Computed values

Within r2SCAN, Co1 Ni1 P4 W2 [P-3m1] (P = 4.5 GPa) is found to have a calculated energy gap of 0.00 eV. Within PBEsol, As2 Fe1 Pd1 Sr1 [F222] (under uniaxial strain of +1.6% in the [001] direction) is found to have a density of states within about 0.4 eV of the Fermi energy of 0.583 states/eV per atom, a maximum local spin moment of 2.261 Bohr magnetons, an E_strained − E_unstrained of 0.199 meV/atom and a σ (uniaxial, tension positive) of 0.404 GPa. Within PET-MAD-S 1.6 (machine-learned potential), valentinite (Sb2O3) is found to have a volume of 16.7 Å³ per atom. When it is measured, the volume is 16.50 Å³/atom (diffraction). Within TPSS, Mg1 Pb2 Sn2 Te5 [R-3m] is found to have an average electron effective mass of 0.19 m0. Cu2Ti3O8 [C2/m] was studied in TASK, where its net spin moment equals 0.15 μB/atom. Ag3 Cu2 Pd2 [Cm] ((010) in-plane biaxial strain of +2%) was studied in r2SCAN, where its longest Cu bond length in the first coordination shell equals 3.030 Å and its strain component in the direction normal to (010) equals -3.510 %. CaB2O3F2 [P31m] (on the lattice of SrB2O3F2) was studied in DD-RSH-CAM, where its calculated energy gap equals 10.78 eV. Within BEEF-vdW, Cd1 Mg1 Te2 [Pmn21] (remark: doubtful: it includes the strain energy of another functional's geometry) is found to have a ΔE relative to the Pmc21 configuration of -0.170 meV/atom. Au3CoIn2 [P3m1] was studied in r2SCAN (remark: doubtful: it includes the strain energy of another functional's geometry), where its ΔE_f equals 0.10 eV per atom. Within PBEsol, Rb3CrTe4 [I-43m] (-0.5% biaxial strain in the (001) plane) is found to have a density of states within about 0.2 eV of the Fermi energy of 0.519 states/eV per atom, a spin polarization near the Fermi level of 99.80 %, a maximum local spin moment of 1.409 Bohr magnetons, an E_strained − E_unstrained of 0.184 meV/atom and an average of the two in-plane principal stresses (tension taken as positive) of -0.146 GPa. Cs1 K1 Pd1 Si2 [P-6m2] was studied in LDA (remark: without LO-TO splitting), where its highest-frequency Γ mode without LO–TO splitting equals 667 cm-1. Ir1 Li2 Mg1 [P4/mmm] was studied in PBEsol, where its density equals 6.514 g cm⁻³, its mean nearest-neighbor separation equals 2.663 Å, its a equals 3.766 Å and its shortest distance between iridium and a neighbouring atom equals 2.663 Å. Ge1 Mg1 O3 [R32] was studied in SevenNet-l3i5 (machine-learned potential), where its bulk modulus K equals 172 GPa. Measurements on Ge1 Mg1 O3 (ilmenite, R-3) find a bulk modulus of 187 GPa. Within PBEsol, Co4 Fe2 Mn1 Pt2 [P3m1] ((0001) in-plane biaxial strain of +2%) is found to have an a of 2.669 Å, a lattice parameter c of 18.06 Å, a density of 11.81 g cm⁻³, a mean nearest-neighbor separation of 2.470 Å, a distance from iron to the closest atom in its first coordination shell of 2.401 Å and a longest Fe bond length in the first coordination shell of 2.669 Å. Ru6 Sn1 Zn5 [Cmmm] was studied in PET-OMat-S (machine-learned potential) (remark: without LO-TO splitting), where its highest-frequency Γ mode without LO–TO splitting equals 245 cm-1. C6 Si2 Ta3 Zr1 [P3m1] was studied in PET-OMAD-S (machine-learned potential), where its arithmetic mean of the Voigt and Reuss shear moduli equals 74.62 GPa, its VRH Young's modulus equals 198.7 GPa, its second-order elastic constant C11 equals 320.0 GPa, its second-order elastic constant C12 equals 126.1 GPa, its second-order elastic constant C13 equals 139.4 GPa and its second-order elastic constant C33 equals 321.3 GPa.